cobalt copper silicide (CoCuSi₂) (space group Pmn2₁, orthorhombic), ε_biax = -2.25% in the (100) plane by MACE-MPA-0 (machine-learned potential) -> atomic volume 12.3 Å³/atom
Cs₂HF (space group R3̄m, rhombohedral) by PET-OMAD-S+D3(BJ) (machine-learned potential) -> atomic volume 26.7 Å³/atom
cadmium magnesium selenide (Cd₄MgSe₅) (space group I4̄m2, tetragonal) by PBEsol -> atomic volume 27.8 Å³/atom
tin iodide (SnI₂) (space group P4₂/mnm, tetragonal) by PET-OMAD-S (machine-learned potential) -> atomic volume 42.4 Å³/atom
potassium cobalt niobium oxide (KCoNb₂O₇) (space group Pmc2₁, orthorhombic) by PBE+U -> atomic volume 13.6 Å³/atom
cesium rubidium lead bromide (CsRbPb₂Br₆) (space group P4/mmm, tetragonal) by PBEsol -> atomic volume 40.2 Å³/atom
In₂Ga₂P₃As (space group R3m, rhombohedral) by PBEsol -> atomic volume 23.3 Å³/atom
Pb3HfZrTiO9 (space group P3m1), +2% biaxial strain in the (0001) plane by PET-MAD-S 1.6 (machine-learned potential) -> atomic volume 14.1 Å³/atom
cadmium zinc oxide (CdZnO₂) (space group P4̄m2, tetragonal), ε_biax = -2.4% in the (001) plane by LDA -> atomic volume 13.2 Å³/atom
Mg₂GeO₂Se₂ (space group Cm, monoclinic) by MACE-MPA-0 (machine-learned potential) -> atomic volume 21.1 Å³/atom
iridium nickel silicide (IrNi₃Si₈) (space group R3̄m, rhombohedral), ε_biax = -1.2% in the (0001) plane by GFN1-xTB (tight binding) -> atomic volume 15.2 Å³/atom
α-Ta₂C (space group P3̄m1, trigonal), ε_biax = -1% in the (0001) plane by SevenNet-0 (machine-learned potential) -> atomic volume 13.9 Å³/atom [experimental value: unstrained Ta2C (P-3m1): volume = 13.77 Å³/atom (293 K, diffraction)]
magnesium sulfide (MgS) (space group P6₃mc, hexagonal) by CHGNet 0.3.0 (machine-learned potential) -> atomic volume 23.1 Å³/atom [experimental value: MgS (Fm-3m): volume = 17.61 Å³/atom (diffraction)]
magnesium zinc oxide (MgZn₅O₆) (space group Cm, monoclinic), +2.4% uniaxial strain parallel to [100] by rigid-ion Morse (force field) -> atomic volume 11.7 Å³/atom
Li2VNbO6 (space group R3) by PBEsol -> atomic volume 9.9 Å³/atom
Al4C2Sn (space group R3m) by vdW-DF-cx -> atomic volume 15.7 Å³/atom
Sn (space group Pm-3m) by vdW-DF-cx -> atomic volume 28.9 Å³/atom [experimental value: Sn (I41/amd): volume = 27.06 Å³/atom (298 K, diffraction)]
L12 Pt₃Ni (space group Pm3̄m, cubic), ε_biax = +0.5% in the (001) plane by PBE -> atomic volume 14.6 Å³/atom
B11 TiAg (space group P4/nmm, tetragonal), -1.5% uniaxial strain parallel to [100] by PBEsol -> atomic volume 16.5 Å³/atom [experimental value: unstrained TiAg (P4/mmm): volume = 17.17 Å³/atom (diffraction)]
lanthanum ruthenium aluminum oxide (La₂RuAlO₆) (space group P4/mmm, tetragonal), 12 GPa by PBEsol -> atomic volume 10.9 Å³/atom
SiC (space group P6₃/mmc, hexagonal), +1% uniaxial strain parallel to [112̄0] by LDA -> atomic volume 8.4 Å³/atom [experimental value: unstrained SiC (R3m): volume = 10.33 Å³/atom (diffraction)]
silver copper germanide (AgCu₂Ge) (space group F4̄3m, cubic), 6 GPa by MACE-MPA-0 (machine-learned potential) -> atomic volume 14.1 Å³/atom
Mn₃PtNi₈ intermetallic (space group P4/mmm, tetragonal), ε_biax = +3.6% in the (001) plane by PBE -> atomic volume 12.2 Å³/atom
KFe2As2 (space group I4/mmm) by MACE-MPA-0 (machine-learned potential) -> atomic volume 20.0 Å³/atom
wurtzite CdS (space group P63mc) by SevenNet-0+D3(BJ) (machine-learned potential) -> atomic volume 25.3 Å³/atom [experimental value: volume = 25.12 Å³/atom (diffraction)]
La2NiVO6 (space group P4/mmm) by PBE -> atomic volume 11.7 Å³/atom
BaFe2HfO6 (space group P4/mmm) by SevenNet-l3i5 (machine-learned potential) -> atomic volume 12.0 Å³/atom
scandium aluminum carbide (ScAl₃C₃) (space group P6̄m2, hexagonal) by PET-OMat-S (machine-learned potential) -> atomic volume 13.6 Å³/atom [experimental value: ScAl3C3 (P63/mmc): volume = 11.68 Å³/atom (diffraction)]
HfTi8 (space group Amm2), -1% biaxial strain in the (001) plane by PBEsol -> atomic volume 16.7 Å³/atom
CsSb2 (space group Fd-3m) by PBEsol -> atomic volume 33.6 Å³/atom
PdNiAuZn intermetallic (space group P4₂22, tetragonal) by PBEsol -> atomic volume 13.7 Å³/atom
MnCu₃ intermetallic (space group Cmmm, orthorhombic), +1.5% uniaxial strain parallel to [010] by PBEsol (remark: not the ground state) -> atomic volume 12.0 Å³/atom